Simulation summary

## Nb5RuGe2 in P-4m2
PBEsol results
theoretical energy band gap: 0.00 eV

## TiAl3-type VPt3, ferromagnetic (101) planes stacked antiferromagnetically
TM results
net magnetic moment μ: 0.00 μB per atom
observed: VPt3 (I4/mmm): saturation moment per atom 0.025 μB (4.2 K, high-field magnetization to 150 kOe)

## Cd3Hg3S2Se4 in P3m1
LDA results
remark: doubtful: it includes the strain energy of another functional's geometry
formation enthalpy: -0.39 eV atom⁻¹

## NaCdF3 in Pm-3m
r2SCAN results
theoretical lowest direct band-gap energy E_dir: 5.236 eV

## Zr4S6SeTe in P3m1, using the Pt4S6SeTe cell parameters
r2SCAN+rVV10 results
mean NN distance: 2.538 Å
mean bond length between the Zr site and its 6 nearest neighbours: 2.559 Å

## ScZr2NbC4 in P-1
PBEsol results
N(E) within ~0.4 eV of E_F: 0.173 states/eV per atom
frequency of the highest optical mode at Γ in the computed cell: 705.4 1/cm
E − E(P2/m ordering): -3.014 meV per atom

## TiSn3S8 in P3m1, [1-100] axis strained uniaxially by +1%
r2SCAN+D3(BJ) results
unit cell dimension a: 3.628 Å
c lattice constant: 23.58 Å
theoretical density: 4.105 g/cm3
mean NN distance: 2.530 Å
shortest Ti–neighbor distance in the first coordination shell: 2.461 Å
largest Ti–ligand distance in the first coordination shell: 2.481 Å

## Ta3TiC2Ge2 in P3m1
HSE06 results
elastic constant C33: 332.6 GPa
elastic constant C44: 166.8 GPa
ν_H: 0.308
longitudinal wave speed c_L in a polycrystal: 5.400 km/s
isotropic aggregate V_S: 2.842 km/s
elastic Debye temperature θ_D: 394.2 K

## Hf2MoCd in P4/mmm
MACE-MPA-0 (machine-learned potential) results
lowest ω_opt(Γ) (< 0 if imaginary): 67.96 1/cm

## CeRhIn in P-62m, +1.5% biaxial strain in the (0001) plane
LDA results
theoretical energy band gap: 0.00 eV

## Au3Cu2 in P-3m1
BEEF-vdW results
N(E) within ~0.2 eV of E_F: 0.328 states/eV per atom

## TaReGe in P-62m
PET-OMat-S (machine-learned potential) results
elastic constant C44: 116.2 GPa
ν_H: 0.350
longitudinal wave speed c_L in a polycrystal: 4.606 km/s
isotropic aggregate V_S: 2.212 km/s
elastic Debye temperature θ_D: 295.4 K